Calculated properties

PET-OMat-S (machine-learned potential) gives ScN (space group P6₃/mmc) ((0001) biaxial strain, ε = +0.75%) a volume of 13.8 Å3/atom. In the lab, unstrained ScN (Fm-3m) shows a volume of 10.94 Å³/atom (diffraction).
DFT (PBEsol) predicts that Ru₃MoNb₂Si₃ (space group Amm2) has a D(E) averaged from about 0.2 eV below to about 0.2 eV above E_F of 0.721 states/eV per atom.
PET-OMat-S (machine-learned potential) predicts that VGaCGe (space group P3m1) has a min. optical phonon freq. at Γ (imag. as negative) of 73.68 cm⁻¹.
DFT (PBE) gives AlAgAu₂ (space group P6̄m2) (pressurized to 0.5 GPa) a volume of 20.0 Å3/atom.
DFT (r2SCAN) gives Al₂GaAs₃ (space group I4̄m2) ((001) biaxial strain, ε = -2%) a computed smallest direct gap of 1.722 eV.
DFT (PBEsol) predicts that PtCo₃Fe₄ (space group Cmmm) (+1% uniaxial strain parallel to [010]) has a magnetic moment per atom of 2.03 μB/atom.
HSE03 gives an isolated sheet of IrCoCl₆ (isotropic in-plane strain of +2.25%) an electron affinity of 5.23 eV.
GW (G0W0 from PBE) gives zinc-blende SiGe a computed smallest direct gap of 2.584 eV.